Within r²SCAN+U, YCuO2 (Pmmn, No. 59) is found to have an atomic volume of 13.3 Å³ per atom.

Within r²SCAN+rVV10, Sn2(BF4)F3 (C2/m, No. 12) (no spin) is found to have an atomic volume of 15.1 Å³ per atom. In the lab, Sn2(BF4)F3 (P21/c) shows a volume of 16.80 Å³/atom (diffraction).

Bi8In3RuTa4O27F (P1, No. 1) was studied in HSE06 hybrid DFT, where its atomic volume equals 14.3 Å³ per atom.

Within r²SCAN+rVV10, SrTa2N4 (Cmcm, No. 63) is found to have an atomic volume of 12.4 Å³ per atom.

Cs2Li5Sb2 (P-3m1) was studied in r²SCAN+rVV10, where its atomic volume equals 31.8 Å³ per atom.

Within r²SCAN+rVV10, HgIn2TiS6 (I41/amd, No. 141) is found to have an atomic volume of 22.8 Å³ per atom.

Ba5ScNb15O23F2 (I4mm, No. 107) was studied in r2SCAN meta-GGA, where its atomic volume equals 13.7 Å³ per atom.

NiPt2Si3 (P212121, No. 19) was studied in r2SCAN meta-GGA, where its atomic volume equals 14.1 Å³ per atom.

NaLiCd2Al2F12 (P321, No. 150) was studied in r²SCAN+rVV10, where its atomic volume equals 11.9 Å³ per atom.

Sr4MgSiTe2Se (P4/nmm, No. 129) was studied in r²SCAN+rVV10, where its atomic volume equals 32.0 Å³ per atom.

Within r²SCAN+rVV10, SrSnAs2 (C2/c, No. 15) is found to have an atomic volume of 29.1 Å³ per atom.

Sr3C14O3 (P-1, No. 2) was studied in r²SCAN+rVV10, where its atomic volume equals 11.4 Å³ per atom.

Within r2SCAN meta-GGA, SrCuGa (Pnma, No. 62) is found to have an atomic volume of 21.7 Å³ per atom.

stannite Cu2HgGeS4 (I-42m) was studied in r²SCANh, where its atomic volume equals 19.8 Å³ per atom. Experimentally, it has a volume of 19.84 Å³/atom (diffraction).

Within r²SCAN+rVV10, PtAg2 (Cmcm, No. 63) is found to have an atomic volume of 16.2 Å³ per atom.

Within r2SCAN meta-GGA, RbTa(PO4)2 (P-3) is found to have an atomic volume of 15.8 Å³ per atom.

Within optB86b-vdW, Re2Ga3 (I4/mmm, No. 139) is found to have an atomic volume of 14.6 Å³ per atom.

AcAsS (P21/m) was studied in r2SCAN meta-GGA, where its atomic volume equals 26.7 Å³ per atom.

Within r²SCAN+rVV10, Ba2ThSn2P4 (P-3m1, No. 164) is found to have an atomic volume of 28.4 Å³ per atom.

BiScSnO6 (P321) was studied in r²SCAN+rVV10, where its atomic volume equals 12.3 Å³ per atom.

Ba3LaB24 (Im-3m, No. 229) was studied in r2SCAN meta-GGA, where its atomic volume equals 10.8 Å³ per atom.

Na3SbO (P1) was studied in r2SCAN meta-GGA, where its atomic volume equals 22.2 Å³ per atom.

BiRu3O9 (R-3, No. 148) was studied in r²SCAN+rVV10, where its atomic volume equals 12.7 Å³ per atom.

Within r2SCAN meta-GGA, PbY7N7 (P4/mmm, No. 123) is found to have an atomic volume of 15.9 Å³ per atom.

Rb2Sr2GeNb2O10 (I4mm) was studied in r2SCAN meta-GGA, where its atomic volume equals 14.2 Å³ per atom.

Within r²SCAN+rVV10, In8SeS5Cl6 (P31m, No. 157) is found to have an atomic volume of 27.0 Å³ per atom.

Within HSE06 hybrid DFT, AgCu2SbS4 (I-4, No. 82) is found to have an atomic volume of 21.2 Å³ per atom.

Cs15LiPd8I16Cl32 (C2, No. 5) was studied in HSEsol, where its atomic volume equals 32.7 Å³ per atom.

Within r²SCAN+rVV10, Ba7SiO4(BO3)3Br (P63mc, No. 186) is found to have an atomic volume of 16.1 Å³ per atom. Experiment gives Ba7SiO4(BO3)3Br (P63mc) a volume of 16.14 Å³/atom (296 K, diffraction).

LiClO4 (Pnma, No. 62) was studied in r2SCAN meta-GGA, where its atomic volume equals 11.8 Å³ per atom. Measurements on it find a volume of 12.05 Å³/atom (diffraction).

Zn24Se6S17 (Pm, No. 6) was studied in r2SCAN meta-GGA, where its atomic volume equals 20.3 Å³ per atom.

Ta7BS2 (I4/mmm, No. 139) was studied in r²SCAN+rVV10, where its atomic volume equals 16.6 Å³ per atom.